First-principles data

Task: estimate the GGA-PBEsol result for KInSe2 (space group P-4m2).
Answer: ρ 3.771 g cm⁻³, mean nearest-neighbour distance 2.743 Å, lattice parameter a 4.198 Å, lattice constant c 7.792 Å and average K-site bond length (4 nearest neighbors) 3.151 Å

Task: estimate the DFT-LDA result for Ni3PbS4 (space group Pmmm).
Answer: ρ 5.983 g cm⁻³, mean nearest-neighbour distance 2.224 Å, lattice parameter a 3.288 Å, lattice parameter b 3.426 Å, lattice constant c 12.60 Å and average Ni-site bond length (4 nearest neighbors) 2.151 Å

Q: What does GGA-PBEsol give for AgCuInPd (space group F-43m)?
A: The ρ is 10.39 g cm⁻³, the mean nearest-neighbour distance is 2.731 Å, the lattice parameter a is 6.307 Å and the average In-site bond length (8 nearest neighbors) is 2.731 Å.

Task: estimate the DFT-LDA result for GaN8ScY6 (space group C2/m).
Answer: ρ 6.043 g cm⁻³, mean nearest-neighbour distance 2.320 Å, lattice parameter a 21.70 Å, lattice parameter b 3.324 Å, lattice constant c 5.823 Å and cell angle beta (conventional cell) 95.94 °

Q: What does GGA-PBEsol give for GePd4Si (space group C2/m)?
A: The ρ is 9.331 g cm⁻³, the mean nearest-neighbour distance is 2.446 Å, the lattice parameter a is 6.922 Å, the lattice parameter b is 4.090 Å, the lattice constant c is 6.949 Å and the cell angle beta (conventional cell) is 107.8 °.

Task: estimate the GGA-PBEsol result for Ru5Rh (space group P-6m2).
Answer: ρ 12.62 g cm⁻³, mean nearest-neighbour distance 2.618 Å, lattice parameter a 2.692 Å, lattice constant c 12.76 Å and average Rh-site bond length (12 nearest neighbors) 2.679 Å

Task: estimate the GGA-PBE result for MoW4 (space group I4/mmm).
Answer: ρ 17.16 g cm⁻³, mean nearest-neighbour distance 2.753 Å, lattice parameter a 3.181 Å, lattice constant c 15.90 Å and average Mo-site bond length (14 nearest neighbors) 2.935 Å

Q: What does GGA-PBEsol give for GaBPSb (space group Pmm2)?
A: The ρ is 5.206 g cm⁻³, the mean nearest-neighbour distance is 2.146 Å, the lattice parameter a is 3.275 Å, the lattice parameter b is 3.939 Å, the lattice constant c is 5.768 Å and the average B-site bond length (4 nearest neighbors) is 2.138 Å.

Task: estimate the DFT-LDA result for cubic perovskite lanthanum aluminate (biaxially strained by -0.8% in the (001) plane).
Answer: ρ 6.835 g cm⁻³, mean nearest-neighbour distance 2.016 Å, shortest La–neighbor distance in the first coordination shell 2.627 Å, longest La bond length in the first coordination shell 2.645 Å and ε⊥ (normal to the (001) plane) 0.583 %
In experiments on unstrained LaAlO3 (rhombohedral perovskite, R-3c), the density is 6.51 g/cm³.

Q: What does PBE+D3(BJ) give for NbSe4Sn (space group P-3m1)?
A: The ρ is 6.309 g cm⁻³, the mean nearest-neighbour distance is 2.659 Å, the lattice parameter a is 3.647 Å, the lattice constant c is 12.05 Å and the average Nb-site bond length (6 nearest neighbors) is 2.636 Å.

Task: estimate the GGA-PBE result for CPbSnTa (space group P3m1).
Answer: ρ 9.753 g cm⁻³, mean nearest-neighbour distance 2.339 Å, lattice parameter a 3.388 Å and d_avg (Ta site to first-shell neighbours) 1.962 Å

Task: estimate the GGA-PBEsol result for antiperovskite Ca3OSn.
Answer: ρ 3.890 g cm⁻³, mean nearest-neighbour distance 2.585 Å, lattice parameter a 4.774 Å and average Ca-site bond length (2 nearest neighbors) 2.387 Å
Measurements on it find a = 4.83 Å (cubic antiperovskite).

Task: estimate the GGA-PBE result for Hg8S3Se2Te3 (space group P4mm).
Answer: ρ 6.437 g cm⁻³, mean nearest-neighbour distance 2.736 Å, lattice parameter a 3.843 Å, lattice constant c 39.15 Å and d_avg (Hg site to first-shell neighbours) 3.824 Å

Task: estimate the GGA-PBEsol result for AgAl3Cu2 (space group P4/mmm).
Answer: ρ 6.204 g cm⁻³, mean nearest-neighbour distance 2.615 Å, lattice parameter a 2.860 Å, lattice constant c 10.34 Å and average Ag-site bond length (8 nearest neighbors) 2.834 Å

Q: What does r²SCAN give for O8Si3Zr (space group P-4m2)?
A: The ρ is 2.116 g cm⁻³, the mean nearest-neighbour distance is 1.639 Å, the lattice parameter a is 5.458 Å, the lattice constant c is 7.997 Å and the average Zr-site bond length (4 nearest neighbors) is 1.933 Å.

Q: What does GGA-PBE give for lithium gallate (space group P4/mmm)?
A: The ρ is 5.223 g cm⁻³, the mean nearest-neighbour distance is 1.922 Å, the lattice parameter a is 2.998 Å, the lattice constant c is 3.845 Å and the minimum distance from Ga to any other atom is 1.922 Å.
As measured, LiGaO2 (orthorhombic, point group mm2, Pna21) has a density of 4.187 g/cm³ (single crystal).

Q: What does GGA-PBE give for In3GaP3As (space group Ima2)?
A: The ρ is 4.701 g cm⁻³, the mean nearest-neighbour distance is 2.493 Å, the lattice parameter a is 8.337 Å, the lattice parameter b is 8.355 Å and the lattice constant c is 11.80 Å.

Task: estimate the GGA-PBEsol result for rock-salt VH (space group Fm-3m).
Answer: ρ 5.819 g cm⁻³, mean nearest-neighbour distance 1.950 Å, lattice parameter a 3.900 Å and average H-site bond length (6 nearest neighbors) 1.950 Å
As measured, VH (phase not stated) has a density of 5.4 g/cm³.

Task: estimate the DFT-LDA result for iron (space group Im-3m) (biaxially strained by +1.6% in the (001) plane).
Answer: ρ 8.771 g cm⁻³, mean nearest-neighbour distance 2.395 Å, shortest Fe–neighbor distance in the first coordination shell 2.395 Å, longest Fe bond length in the first coordination shell 2.395 Å and ε⊥ (normal to the (001) plane) -1.645 %
As measured, unstrained Fe (α (bcc), Im-3m) has a density of 7.85 g/cm³.

Task: estimate the GGA-PBEsol result for FeRu (space group Pm-3m).
Answer: ρ 10.45 g cm⁻³, mean nearest-neighbour distance 2.530 Å, lattice parameter a 2.922 Å and average Fe-site bond length (8 nearest neighbors) 2.530 Å

Task: estimate the PBE+D3(BJ) result for SSeTi (space group C2/m).
Answer: ρ 4.546 g cm⁻³, mean nearest-neighbour distance 2.445 Å, lattice parameter a 12.86 Å, lattice parameter b 3.414 Å, lattice constant c 5.927 Å and cell angle beta (conventional cell) 116.8 °

Q: What does GGA-PBEsol give for N5Sc4Y (space group R-3m)?
A: The ρ is 4.771 g cm⁻³, the mean nearest-neighbour distance is 2.267 Å, the lattice parameter a is 3.219 Å, the lattice constant c is 39.42 Å and the average Y-site bond length (6 nearest neighbors) is 2.355 Å.

Q: What does GGA-PBEsol give for AlGaSe3 (space group R-3c)?
A: The ρ is 5.165 g cm⁻³, the mean nearest-neighbour distance is 2.395 Å, the lattice parameter a is 6.475 Å, the lattice constant c is 17.73 Å and the average Se-site bond length (3 nearest neighbors) is 2.479 Å.

Q: What does GGA-PBE give for NbN (space group Fm-3m)?
A: The ρ is 8.219 g cm⁻³, the mean nearest-neighbour distance is 2.210 Å, the lattice parameter a is 4.421 Å and the minimum distance from Nb to any other atom is 2.210 Å.
When it is measured, the density is 8.43 g/cm³ (B1 (NaCl)) and a = 4.4 Å (fcc).